## Y$_3$Si$_2$I (P$\bar{3}$m1), (11$\bar{2}$0) surface plane, film thickness 4.1 Å
PBEsol results
calculated electronic band gap: 0.38 eV

## gamma-trigermanium tetranitride (Fd$\bar{3}$m), indium replacing germanium (InGe) (4-fold site), 1 out of 12
PBE results
remark: doubtful: the moment doesn't fit the electron count, so bands are partly filled on this k-mesh
net spin magnetization integrated over the cell: 0.879 Bohr magnetons
maximum site-projected spin moment: 0.140 Bohr magnetons

## ZrSnS$_2$Se$_2$ (Pm), 2D slab, 1L
PBE+D3(BJ) results
energy of cleavage: 0.35 J/m²

## InGaSSe, 2D slab
HSE06 results
remark: doubtful
E$_{vac}$ − E$_{CBM}$: 3.95 eV

## ScAlO3 (C2/m), (100) surface, 12.5 Å film
PBE results
calculated electronic band gap: 4.15 eV

## AgCuIn$_4$ (I422), neutral vacancy on the indium sublattice (VIn), 24-atom supercell, elemental reference states
PBE results
remark: doubtful: it includes the strain energy of another functional's geometry
E$_{form}$: 0.33 eV

## WAl$_4$ (I4/m)
PW91 results
N(E) within ~0.4 eV of E$_F$: 0.459 states/eV per atom

## Hf5VC2N4 (Cm), Ti substituting for Hf (site 3 of 5), 1 in 15
PBEsol results
N(E) within ~0.4 eV of E$_F$: 0.315 states/eV per atom
spin polarisation of the electronic states near the Fermi level: 0.80 %
net spin magnetization integrated over the cell: 1.274 Bohr magnetons
maximum site-projected spin moment: 0.912 Bohr magnetons

## PtAu$_2$Cu$_9$ (P$\bar{3}$m1), (0001) surface plane, film thickness 19.2 Å
PBE results
remark: doubtful
N(E) within ~0.2 eV of E$_F$: 0.343 states/eV per atom

## MoVS$_4$ (Pmma), 2D slab, 1L
PBE+D3(BJ) results
N(E) within ~0.2 eV of E$_F$: 0.536 states/eV per atom

## Ge2Si3C3Sn2 (P3m1), B substituting for C (site 1 of 3), 1 in 9
r²SCAN results
N(E) within ~0.4 eV of E$_F$: 0.058 states/eV per atom

## lautite (CuAsS), (001) surface plane, film thickness 10.7 Å
PET-OMat-S (machine-learned potential) results
surface formation energy: 0.90 J/m²

## WO3 (Pm-3m)
PBE results
a: 3.821 Å
lab value: a = 3.772 Å (powder)

## TiTaAl$_2$ (Cmmm), hafnium replacing tantalum (HfTa), 1 out of 9
r²SCAN results
N(E) within ~0.4 eV of E$_F$: 0.569 states/eV per atom

## TiMoN$_2$ (P$\bar{6}$m2), (11$\bar{2}$0) surface plane, film thickness 8.6 Å
LDA results
remark: doubtful: it includes the strain energy of another functional's geometry
surface formation energy: 3.20 J/m²

## SrZrTe6 (Amm2), sheet, 1 layer
LDA results
remark: doubtful
workfunction: 4.56 eV

## ScAg$_2$ (I4/mmm), (001) surface plane, film thickness 4.5 Å
LDA results
workfunction: 4.56 eV

## diamond-cubic germanium (Fd$\bar{3}$m), (111) surface plane, H-capped slab of thickness 19.7 Å
PBE+rVV10L results
remark: doubtful: it includes the strain energy of another functional's geometry
surface formation energy with respect to the bulk and H$_2$ molecules: 0.409 J/m²

## HfSn2GeO8 (Imm2), neutral O vacancy (site 2 of 4), 36-atom cell, from the pure elements
SevenNet-l3i5 (machine-learned potential) results
E$_{form}$: 4.34 eV

## K$_2$MgH$_4$ (I4/mmm), europium replacing potassium (EuK), (001)-oriented, in-plane biaxial strain of +3.6%, 1 of 18 sites doped
HSE06 results
calculated HOMO-LUMO gap: 0.000 eV

## TaNbFe4Al2 (R-3m), (11-20) surface, 4.2 Å film
optB88-vdW results
remark: doubtful: it includes the strain energy of another functional's geometry
surface formation energy: 2.81 J/m²

## Fe3CoPdNi (Amm2)
EAM (force field) results
mean atomic volume: 12.1 Å^3/atom

## Al2O3 (R-3), neutral Al vacancy (site 2 of 3), 40-atom cell, Al-rich
SevenNet-l3i5+D3(BJ) (machine-learned potential) results
E$_{form}$: 12.18 eV

## dicalcium cuprate (Immm), (001) surface plane, film thickness 6.0 Å
LDA+U results
calculated electronic band gap: 0.00 eV
lab value: bulk Ca2CuO3 (Immm): band gap 1.7 eV (electron spectroscopy)